DFT results

[GGA-PBE] tetragonal LuV4Si2 (P42/mnm): energy of formation = -0.4 eV/atom
[MACE-MPA-0 (machine-learned potential)] La2MnTiS6 (Fm-3m): energy of formation = -1.4 eV/atom
[RPBE] AuNi2SbO4 (P2/m): energy of formation = -0.4 eV/atom
[GGA-PBEsol] TiTaNbCo9 (P4mm) (remark: doubtful: it includes the strain energy of another functional's geometry): energy of formation = -0.2 eV/atom
[GGA-PBEsol] rhombohedral SiZrO4 (R-3m): energy of formation = -2.5 eV/atom; vs expt.: SiZrO4 (phase not stated): formation enthalpy = -2024 kJ/mol, or -3.4961 eV/atom (single crystal, 298.15 K, derived from oxide decomposition equilibrium)
[SevenNet-l3i5 (machine-learned potential)] trigonal VMo2S3Se3 (P3m1) (remark: doubtful: it includes the strain energy of another functional's geometry): energy of formation = -0.7 eV/atom
[PBE+D3(BJ)] hexagonal TaTiSe4 (P-6m2): energy of formation = -0.9 eV/atom
[rev-vdW-DF2] trigonal Ti2Sn3S5Se5 (P3m1): energy of formation = -0.8 eV/atom
[r²SCAN] paraelectric LiNbO3 (R-3c): energy of formation = -2.8 eV/atom; vs expt.: LiNbO3 (rhombohedral, R3c): formation enthalpy = -1342 kJ/mol (powder, 298 K, oxide melt solution calorimetry with thermochemical cycle)
[SCAN] orthorhombic MoZr4N5 (Immm) (remark: doubtful: it includes the strain energy of another functional's geometry): energy of formation = -1.6 eV/atom
[optB86b-vdW] CoPd2Si6 (Immm) (remark: doubtful: it includes the strain energy of another functional's geometry): energy of formation = -0.3 eV/atom
[GGA-PBEsol] Pb2HfTiO6 (P4/mmm): energy of formation = -2.5 eV/atom